Computed values

formula, space group, case, lab value, method, remark, result
PbTeO3, P41, (100) surface, -, DFT-r2SCAN, -, surface energy 0.2 J m⁻²
PtAu, "P4/mmm, No. 123", -, -, DFT-r2SCAN, -, density 19.93 g cm⁻³; E_hull (compound itself excluded from the hull) 77 meV atom⁻¹; cohesive energy per atom 4.47 eV/atom; electronic DOS g(EF) 0.68 per eV per atom
MgMnTe₂, "I-42d, No. 122", temperature: 300, -, Boltzmann equation in the hybrid HSE06, without scattering by spins, "HSE06 lattice thermal conductivity κ_lat at room temperature, averaged over x, y and z 12.06 W m-1 K-1; phonon thermal conductivity κph in the direction where it is lowest, from the Boltzmann equation with HSE06 at room temperature 11.81 W m-1 K-1; max-to-min anisotropy ratio of the phonon thermal conductivity at room temperature from HSE06 BTE calculations 1.03"
Ca2ScPt7P3, I-4m2, -, -, "the Boltzmann equation for a metal (on r²SCAN's electron-phonon coupling, with PBEsol's spin-orbit correction)", -, "electronic mean free path ℓ at room temperature from r²SCAN, with any spin–orbit coupling correction included 6.1 nm; phonon contribution to the electrical resistivity at room temperature 62.27 μΩ·cm; r2SCAN square-wire resistivity ρ (w = 8 nm, T = 300 K, any SOC correction included) 71.8 μΩ·cm; τ_Drude (300 K, r2SCAN, SOC-corrected where applicable) 13.4 fs; ρ_max/ρ_min over directions (r2SCAN, SOC-corrected where applicable) 3.31; ρph(300 K) along the best-conducting direction (r2SCAN, SOC-corrected where applicable) 47.78 μΩ·cm"
SrLaTa₂O₃N₃ (001) surface, "P1, No. 1", -, -, DFT-r2SCAN, may be polar, surface energy 1.3 J m⁻²
Sr₃InP₃, "Pnma, No. 62", -, -, "strained cells' levels (r²SCAN, without spin-orbit coupling)", -, hole deformation potential 2.0 eV
LaFe₉Si₄, "I4/mcm, No. 140", -, -, DFT-r2SCAN, -, largest site-resolved magnetic moment 2.57 Bohr magnetons; volume magnetization μ0M 1.33 T; absolute spin polarisation at the Fermi level 5 %; min(E_non-FM) − EFM 6 meV per magnetic atom
AsTeS₂ (010) surface, "P1, No. 1", -, -, r²SCAN+D4, -, surface energy 0.1 J m⁻²
Y2CuGe4O12, P-1, -, -, DFT-HSE06, -, volume per atom 13 A^3/atom
D03 Mn₃Si, -, -, -, DFT-r2SCAN, -, G-modulus 83 GPa; Young modulus 217 GPa
Ga₃AlSb₄, "P-43m, No. 215", -, -, DFT-r2SCAN, -, electronic contribution to the dielectric constant from r2SCAN 13.64
ZrOTe, "P4/nmm, No. 129", -, -, G0W0 with spin-orbit coupling, -, computed E_gap 1.4 eV
Ti₃InB, "Pm-3m, No. 221", -, -, DFT-r2SCAN, -, volume per atom 16 A^3/atom
ScVO3, Ibca, temperature: 300, -, "Boltzmann equation in PET-OMat, on a structure that the potential relaxed and DFT didn't", without scattering by spins, "average phonon thermal conductivity at room temperature from Boltzmann transport with an ML potential 11.16 W m-1 K-1; highest principal lattice thermal conductivity at room temperature from the Peierls–Boltzmann equation with a machine-learned force field 12.01 W m-1 K-1; κL along the lowest-κ direction at room temperature (MLIP, BTE) 10.57 W m-1 K-1; ratio of maximum to minimum directional lattice thermal conductivity at room temperature from the Boltzmann transport equation with a machine learning interatomic potential 1.14; average lattice thermal conductivity without isotope scattering at room temperature from the Boltzmann transport equation with a machine-learned interatomic potential 11.17 W m-1 K-1; a-axis lattice thermal conductivity at room temperature (BTE, machine-learned potential) 12.01 W m-1 K-1"
MnCo₄Ga₅, "P4/mmm, No. 123", species: O2, -, DFT-r2SCAN, -, −ΔE_rxn for O₂ uptake 6.89 eV per molecule; first-step O₂ uptake by mass 1.3 %
phenacite-type Li₂MoO₄, -, -, "static permittivity 5.5 (ceramic, microwave frequency, sintered at 540 C)", DFT-r2SCAN, -, static εr 5
KInSe2, I-42d, (102) surface, -, r²SCAN+rVV10, -, surface energy 0.5 J m⁻²
BiO(IO₃), "Pca2₁, No. 29", -, -, an optimally tuned hybrid (PBE-based), -, optimally tuned short-range exact-exchange fraction 23.6 %; spatial spread of the Wannier orbital on which the hybrid functional is tuned 0.97 Å²
ZnSe, "F-43m, No. 216", temperature: 300, "thermal conductivity 0.19 W/(cm K), or 19 W/(m K) (298 K), thermal conductivity 19 W/(m K) (sphalerite)", "Boltzmann equation in PET-MAD, on a structure that the potential relaxed and DFT didn't", -, "wave-like tunneling fraction of κL at room temperature from the Boltzmann transport equation with a machine learning potential 0.96 %; fractional four-phonon scattering rate Γ4/Γ_tot of heat-carrying phonons at room temperature from the Boltzmann transport equation (BTE) using an ML interatomic potential 15.8 %; cutoff MFP giving half of the total lattice thermal conductivity at room temperature by the BTE with a machine-learned force field 140.1 nm; a-axis lattice thermal conductivity at room temperature (BTE, machine-learned potential) 21.61 W m-1 K-1; κL along b at room temperature (BTE, MLIP) 21.61 W m-1 K-1; c-axis κ_lat at room temperature from Boltzmann transport with a machine-learned force field 21.61 W m-1 K-1"
AgBi3O6, P2/m, -, -, HSEsol, -, computed E_gap 1.5 eV
CrVO₄, "C2/m, No. 12", -, "CrVO4 (orthorhombic CrVO4-type (phase III), Cmcm): bulk modulus 63 GPa (300 K, high-pressure powder XRD)", r²SCAN+U, -, compression modulus 160 GPa
Ge₂S₃, "C2/m, No. 12", -, -, DFT-HSE06, -, computed E_gap 2.8 eV
stannite Ag₂CdGeSe₄, -, -, -, r²SCAN+rVV10, -, compression modulus 55 GPa
YTa₇O₁₉, "P-6c2, No. 188", -, -, DFT-r2SCAN, -, density 8.29 g cm⁻³; E_hull (compound itself excluded from the hull) -4 meV atom⁻¹; cohesive energy per atom 7.41 eV/atom
Mg3HfIr4, P4/mmm, -, -, DFT-r2SCAN, -, total magnetic moment per atom 0.0 μB/atom
In₃VO₆, "R3, No. 146", temperature: 300, -, r²SCAN+U, -, "4-phonon to total scattering rate ratio τ_4ph⁻¹/τ_tot⁻¹ for heat-carrying modes (phonon BTE, r2SCAN+U, 300 K) 3.0 %; phonon mean free path at 50% cumulative lattice thermal conductivity at room temperature (BTE, r2SCAN+U) 45.1 nm; increase in κL for isotopically pure versus natural material at room temperature in r2SCAN+U 0.06 %"
MgAl₂Te₄, "I-4, No. 82", -, -, r²SCAN+rVV10, -, formation energy per atom -0.7 eV/atom
LaPd₇Cu₅, "Imm2, No. 44", -, -, DFT-r2SCAN, -, density 10.28 g cm⁻³; E_hull (compound itself excluded from the hull) 1 meV atom⁻¹; cohesive energy per atom 4.35 eV/atom; electronic DOS g(EF) 0.28 per eV per atom
BaAgO2, P4/mmm, -, -, DFT-PBEsol, -, minimum eigenvalue of the electron-phonon resistivity tensor ρe-ph at room temperature 12.28 μΩ·cm; ρ_max/ρ_min over crystal directions 97.37; phonon-limited electrical resistivity at 77 K from the Ziman formula 1.03 μΩ·cm; phonon-limited (1/ρ)(dρ/dT) at room temperature 0.457 % per K; Drude relaxation time at room temperature 14.6 fs; plasma frequency (PBEsol) 4.27 eV
MnFeB (011) surface, "C2/m, No. 12", -, -, DFT-r2SCAN, -, surface energy 2.4 J m⁻²
KPd2Pb, Pmmn, -, -, DFT-r2SCAN, -, total magnetic moment per atom 0.0 μB/atom
Rb3TbI6, C2, -, -, r²SCAN+rVV10, 4f levels left out, computed E_gap 4.0 eV